Q: What does r2SCAN+rVV10 shifted to the HSE06 gap give for KTaBr3Cl3 (space group #160)?
A: The n_⊥c (λ = 589 nm) is 2.09 and the refractive index along the c axis at 589 nm is 2.06.

Q: What does r2SCAN+rVV10 shifted to the HSE06 gap give for C22H14Br2F4N6O2Zn (space group #5)?
A: The n (λ = 589 nm, E at 11° to c) is 1.76, the RI at 589 nm (along b) is 1.87 and the refractive index at 589 nm in a direction 20° from the a axis is 2.02.

Q: What does r2SCAN+rVV10 shifted to the HSE06 gap give for UHICl (space group #160)?
A: The n_⊥c (λ = 589 nm) is 2.49 and the refractive index along the c axis at 589 nm is 2.20.

Q: What does r2SCAN+U shifted to the HSE06 gap give for Ba2BiCoO5 (space group #36)?
A: The n_a(589 nm) is 2.30, the RI at 589 nm (along b) is 2.23 and the refractive index along the c axis at 589 nm is 2.28.

Measurements on PbSO3 (P21/m) find a refractive index of 2.052 (at 589 nm, immersion liquids).
Task: estimate the r2SCAN shifted to the HSE06 gap result for PbSO3 (lead sulfite) (space group #11).
Answer: RI at 589 nm (along b) 2.08, refractive index at 589 nm in a direction 25° from the a axis 2.09 and n (λ = 589 nm, E at 41° to c) 2.11

Q: What does r2SCAN+rVV10 shifted to the HSE06 gap give for K3SmTb2Te6 (space group #12)?
A: The refractive index n for 589 nm light polarised normal to (001) is 2.59, the RI at 589 nm (along b) is 2.92 and the n_a(589 nm) is 2.92.

Task: estimate the r2SCAN shifted to the HSE06 gap result for Cs2NaMn(CN)6 (space group #14).
Answer: refractive index at 589 nm in a direction 6° from the a axis 1.65, n(589 nm) nearly ⊥ ab 1.66 and RI at 589 nm (along b) 1.66

Task: estimate the r2SCAN+rVV10 shifted to the HSE06 gap result for C17H14FNO3 (space group P21).
Answer: RI at 589 nm (along b) 1.69, n (λ = 589 nm, E at 26° to c) 1.70 and refractive index at 589 nm in a direction 18° from the a axis 1.84

Q: What does r2SCAN shifted to the HSE06 gap give for Y2O2(CN2) (space group P63/mmc)?
A: The n_⊥c (λ = 589 nm) is 1.85 and the refractive index along the c axis at 589 nm is 2.21.

Q: What does r2SCAN+rVV10 shifted to the HSE06 gap give for K2HfSe3 (space group #12)?
A: The refractive index n for 589 nm light polarised normal to (001) is 2.47, the RI at 589 nm (along b) is 2.62 and the n_a(589 nm) is 2.66.

Task: estimate the r2SCAN+U shifted to the HSE06 gap result for Li5Mn3O8 (space group #1).
Answer: refractive index at 589 nm nearly normal to the ac plane 2.14, n (λ = 589 nm, E at 26° to c) 2.29 and refractive index at 589 nm in a direction 26° from the a axis 2.35

Q: What does r2SCAN shifted to the HSE06 gap give for Mg2AlCr3S8 (space group R-3m)?
A: The n_⊥c (λ = 589 nm) is 2.70 and the refractive index along the c axis at 589 nm is 2.64.